formula; symmetry; case; method; remark; result; measured
SnPb2SSe2; P-3m1, no. 164; -; HSE12s; -; calculated Eg^dir 0.372 eV; -
BaMg2O3; Immm, no. 71; -; DFT (LDA); -; calculated Eg^dir 3.283 eV; -
zircon lutetium vanadate; -; +1.2% uniaxial strain parallel to [001]; hybrid DFT (HSE06); -; calculated Eg^dir 4.439 eV; unstrained LuVO4 (I41/amd): band gap = 3.8 eV (single crystal)
trifluorophosphine sulfide; Pmn21, no. 31; at p = 1 GPa; r²SCAN+D4; -; calculated Eg^dir 5.294 eV; -
ZrSnO4; Cmmm, no. 65; at p = 2 GPa; QSGW; -; calculated Eg^dir 5.239 eV; -
AgCuMgSiSe4; I-4, no. 82; -; hybrid DFT (HSE06); -; "calculated Eg^dir 1.877 eV; harmonic mean of the directional hole effective masses 0.440 m0"; -
Zn3S2Te; P3m1, no. 156; -1.5% (0001) biaxial strain, out-of-plane dimension fixed; PBEsol0; -; calculated Eg^dir 1.843 eV; -
B5P2AsBi2; C2, no. 5; at p = 20 GPa; LC-ωPBE; -; calculated Eg^dir 6.372 eV; -
ZnAlBO4; I-4; at 12 GPa; DD-r²SCANH; -; calculated Eg^dir 8.773 eV; -
BaZrP2O8; P-3m1, no. 164; -; PBEsol0; -; calculated Eg^dir 6.581 eV; -
ordered Cs0.5K0.5HS; Pm, no. 6; +2% (100) biaxial strain, out-of-plane dimension fixed; HISS; -; calculated Eg^dir 4.503 eV; -
AgTaCl6; R-3; +1.5% biaxial strain in the (0001) plane; RS-DDH+SOC; -; calculated Eg^dir 4.152 eV; -
YZnAsO; R-3m, no. 166; -; HISS; -; calculated Eg^dir 1.770 eV; YZnAsO (P4/nmm): band gap = 1.9 eV (optical)
Li2AuCl; Fm-3m, no. 225; -; DFT (LDA); -; calculated Eg^dir 0.544 eV; -
InGa2SbAs2; Cm, no. 8; -; hybrid DFT (HSE06); -; calculated Eg^dir 0.620 eV; -
wurtzite AlN; P63mc; +1% uniaxial strain along [0001], other dimensions held; DFT (LDA); -; calculated Eg^dir 4.593 eV; unstrained AlN (wurtzite, P63mc): band gap = 6.2 eV (298 K)
SrGeN2; I-42d, no. 122; -; mBEEF; -; calculated Eg^dir 3.352 eV; -
AlInWO6; P312, no. 149; biaxial ε∥ = -2%, (10-10) plane; DFT-PBEsol; -; calculated Eg^dir 2.619 eV; -
CdGaSbSe; R3m, no. 160; -; DFT (LDA); doubtful: the gap is so narrow that the bands may be crossed or inverted; calculated Eg^dir 0.102 eV; -
germanium disulphide; P21/c, no. 14; fixed SiS2 cell; TPSSh; -; calculated Eg^dir 3.244 eV; -
wakefieldite (yttrium vanadate); -; [001]–[100] shear strain: +4.5%; DFT (r2SCAN); -; calculated Eg^dir 3.323 eV; unstrained YVO4 (I41/amd): band gap = 3.7 eV (host lattice of activated phosphor)
Sn4CdSeTe4; R3m, no. 160; fixed Sn4GeSeTe4 cell; HSE12; -; calculated Eg^dir 0.487 eV; -
Mg2BN2Br; C2/c, no. 15; at p = 2 GPa; hybrid DFT (HSE06); -; calculated Eg^dir 5.199 eV; -
Cu2CdSiSe4; Pmn21; +2.25% shear strain between [100] and [001]; hybrid DFT (HSE06); -; "calculated Eg^dir 1.580 eV; strain energy 0.816 meV/atom; shear component of the stress tensor 0.506 GPa"; -